Q: What does DFT-LDA give for Pd(i)[0] in MgPd4As2 (space group P1) (28-atom cell, μi = μi(pure element)) (remark: doubtful: it includes the strain energy of another functional's geometry)?
A: The E_form is -0.28 eV.

Task: estimate the PET-OMat-S (machine-learned potential) result for V(La)[0] in BaLaTe2 (space group P4/mmm) (32-atom cell, μi = μi(pure element)).
Answer: E_form 1.23 eV

Task: estimate the DFT-LDA result for Na substituting for Rb in RbH3O2 (space group Cmc21) (1 in 6) (remark: doubtful: it includes the strain energy of another functional's geometry).
Answer: energy of substitution 0.50 eV

Task: estimate the SOGGA result for Pb8Sn2Se6TeS3 (space group Pm).
Answer: excess enthalpy over a mechanical mixture of R3m Pb4SnSe3Te2 and R3m Pb4SnSe3S2 7.593 meV atom⁻¹

Task: estimate the WC result for YZrN2 (space group R-3m).
Answer: DOS near EF (about ±0.2 eV) 0.240 states/eV per atom and Fermi velocity averaged over the Fermi surface 8.182 10⁵ m/s

Q: What does HSE06 hybrid DFT give for CuAlGe (space group F-43m) (remark: doubtful: it includes the strain energy of another functional's geometry)?
A: The ΔHf is -0.05 eV/atom.

Task: estimate the HSE12 result for Sb(Ge) (next to 1 Ge, 4 Hf and 4 Ta) in Hf2Ta3Ge4 (space group P21/c) (on 1 of 16 sublattice sites).
Answer: DOS near EF (about ±0.4 eV) 0.299 states/eV per atom

Q: What does DFT (PBEsol) give for H(i)[0] in Ba2Sr3Ga5Sn (space group P-6m2) (33 atoms/cell)?
A: The max. displacement of host atoms is 0.113 Å.

Task: estimate the MGGAC result for RuCo2Ni3Al6 (space group P2/m).
Answer: DOS near EF (about ±0.4 eV) 0.341 states/eV per atom, spin polarization P close to the Fermi level 19.51 % and largest atomic spin magnetic moment 0.717 μB

Q: What does PET-OMat-S (machine-learned potential) give for Mg(Ti) (next to 6 Pt, 4 Ti and 2 Zn) in Ti3Pt2Zn (space group Pmma) (on 1 of 12 sublattice sites)?
A: The energy of substitution is 0.48 eV.

Task: estimate the DFT-LDA result for YFePdSi2(1 0 0) surface (space group I-4m2) (11.8 Å thick film) (remark: doubtful: it includes the strain energy of another functional's geometry).
Answer: specific surface energy 2.30 J/m2

Task: estimate the BLYP result for D019 WIr3.
Answer: mean atomic volume 15.5 Å^3/atom
In the lab, it shows a volume of 14.35 Å³/atom (diffraction).

Task: estimate the HSE06 hybrid DFT result for Cd5SSe4 (space group I4/m).
Answer: calculated bandgap energy 0.48 eV

Q: What does MACE-MPA-0+D3(BJ) (machine-learned potential) give for a two-dimensional crystal of HfPt4S4Se6 (space group Cm) (1 layer thick)?
A: The cleavage energy Ecl is 0.60 J/m2.

Task: estimate the HSE06 hybrid DFT result for Pd2Ag7 (space group P-31m) (remark: doubtful).
Answer: DOS near EF (about ±0.2 eV) 0.272 states/eV per atom

Task: estimate the DFT (PBEsol) result for a neutral Zr vacancy in Hf3Zr3VBi2 (space group P31m) (27-atom cell, from the pure elements).
Answer: E_form 2.43 eV